Calculated properties

Formula; Space group; Case; lab value; Functional; Remark; Result
cristobalite-like GeSe2; #122; -; GeSe2 (amorphous, glass): optical gap 2.24 eV (approximate); PBE0; -; computed Eg 2.92 eV
CoNiGeSi; #6; -; -; PET-OMat-S (machine-learned potential); -; bulk elastic modulus 161 GPa
Nb2PSbS2; #8; -; -; AM05; doubtful: the average over energy may be far from the value at the Fermi level itself, and can even change the other way; DOS near EF (about ±0.4 eV) 0.413 states/eV per atom
Hf6AlSn; Pm-3; -; -; PET-OMat-S (machine-learned potential); -; formation energy per atom -0.18 eV/atom
Bi2Se2Te; -; ultrathin sheet, double layer, interlayer rotation 180°, Se at the Te top site; -; LDA; -; computed minimum direct energy gap 0.700 eV
CdCl2; -; sheet, two layers, turned 180°, Cl over Cd; -; HSE06@PBE; -; computed Eg 5.09 eV
Sc2AlGaO6; #146; -; -; MACE-MPA-0 (machine-learned potential); -; formation energy per atom -3.09 eV/atom
Ga2TeSe; -; ultrathin sheet, two monolayers in the same orientation, tellurium above gallium; -; LDA; doubtful; ionization potential (IP) 5.67 eV
cubic BaTiO3; #221; -; volume 12.86 Å³/atom (diffraction); PBE; -; volume per atom 13.1 A^3/atom
Cs2SnPbCl6; #123; (1,1) superlattice; -; LAK; -; computed Eg 1.65 eV
MoS2; -; ultrathin sheet, two monolayers stacked with a 180° twist, sulfur above sulfur; -; PBE+D3(BJ); -; ionization potential (IP) 5.69 eV
InAlNSb; #156; -; -; PBE; -; "a-axis length 3.941 Å; c 6.617 Å; ρ 5.178 g/cm3; nearest-neighbor distance averaged over all atoms 2.177 Å; average distance from N to the nearest atom 1.872 Å"